DFT results

[PBEsol] TaNb3N4 (Pmm2): formation energy = -1.4 eV atom⁻¹
[MACE-MPA-0 (machine-learned potential)] CeHfN2 (P4/mmm): formation energy = -1.6 eV atom⁻¹
[SCAN] Hf3Ge4Si2 (C222) (remark: doubtful: it includes the strain energy of another functional's geometry): formation energy = -0.5 eV atom⁻¹
[LAK] scheelite-type ZrGeO4 (remark: doubtful: it includes the strain energy of another functional's geometry): formation energy = -2.9 eV atom⁻¹
[PET-OMat-S (machine-learned potential)] Be3Ni (I4/mmm): formation energy = -0.3 eV atom⁻¹
[PBEsol] Na9SbP2 (Immm): formation energy = -0.3 eV atom⁻¹
[LDA] As2Se3 (P21/c) (remark: doubtful: it includes the strain energy of another functional's geometry): formation energy = -0.1 eV atom⁻¹; vs measured: formation enthalpy = -85.9 kJ/mol (at 298 K, by fluorine combustion calorimetry)
[rev-vdW-DF2] SnSb2S2Te2 (R3m): formation energy = -0.3 eV atom⁻¹